First-principles data

Formula & Space group & Case & Functional & Result & experimental value \\
\hline
Mn7Ni & No. 47 & under biaxial strain of +4.5% in the (001) plane & SevenNet-0 (machine-learned potential) & strain energy 11.00 meV atom⁻¹; average in-plane stress (σ_xx + σ_yy)/2 (tensile > 0) 3.150 GPa & - \\
AgAl & No. 65 & - & SCAN & average volume per atom 18.7 Å^3/atom & AgAl (R-3m): volume 17.18 Å³/atom (diffraction) \\
SnPtO4 & No. 65 & under biaxial strain of +1.5% in the (100) plane & r²SCAN & length of lattice vector a 6.507 Å; lattice constant b 6.698 Å; length of lattice vector c 3.246 Å; ρ 8.868 g/cm3; mean nearest-neighbour distance 2.019 Å; shortest Pt–neighbor distance in the first coordination shell 1.992 Å & - \\
In4GaAs5 & No. 82 & at the lattice parameters of In4GaP5 & OFR2 & theoretical lowest direct band-gap energy E_dir 0.541 eV & In0.8Ga0.2As (alloy, zinc blende, F-43m): band gap 0.51 eV (film, 300 K, photoluminescence) \\
CdSe & P42/mnm & - & PBE0 & theoretical E_g 2.13 eV & CdSe (hexagonal, P63mc): band gap 1.7 eV \\
ScAlO3 & No. 11 & - & MACE-MPA-0 (machine-learned potential) & enthalpy of formation -3.44 eV atom⁻¹ & - \\
Ta3NbO6 & No. 2 & -2.4% [100] uniaxial strain & PBEsol+DMFT & largest persistent d-electron local moment in the paramagnet 0.034 μB; maximum instantaneous local moment of a d shell 1.554 μB & - \\
ZnPbO3 & No. 155 & - & SevenNet-l3i5 (machine-learned potential) & Voigt–Reuss–Hill shear modulus 41.93 GPa; polycrystalline Young's modulus (Hill) 113.2 GPa; C11 206.0 GPa; C12 113.7 GPa; C13 83.84 GPa; C33 172.2 GPa & - \\
Zr2IrNiGe4 & Pm & - & r²SCAN & theoretical E_g 0.00 eV & - \\
C & No. 12 & +1% [100] uniaxial strain & SCC-DFTB (tight binding) & average volume per atom 6.1 Å^3/atom & unstrained C (Fd-3m): volume 5.67 Å³/atom (293 K, diffraction) \\
SrCa3Zn2N2As2 & No. 6 & - & PET-OMat-S (machine-learned potential) & incompressibility 56 GPa & - \\
CuHf & No. 221 & - & PBEsol & C44 49.52 GPa; maximum spin magnetic moment on a single atom 0.002 μB; Poisson's ratio (Hill) 0.403; polycrystalline longitudinal sound velocity 3.833 km/s; isotropic aggregate V_S 1.542 km/s; Θ_D (elastic) 205.3 K & - \\